* B2 CsCl: PBE volume 37.3 Å^3/atom; vs expt.: volume = 34.84 Å³/atom (diffraction)
* MnCo6O8 (space group R-3m): PBE+U net spin moment 0.20 μB per atom
* ordered HfSn0.5Si0.5O4 (space group P-1), (010)-plane biaxial strain: -1%: PBE (remark: doubtful: it includes the strain energy of another functional's geometry) energy relative to the unstrained structure 9.232 meV per atom
* Ge5C3 (space group P3m1): PBE electronic density of states near the Fermi level (within about 0.2 eV) 0.195 states/eV per atom